How well do first-principles methods describe GdRhIn (P-62m)?

Volume
- calculated, PBE: 21.89 Å³/atom
- calculated, r2SCAN: 21.45 Å³/atom
- experiment: 21.29 Å³/atom (diffraction)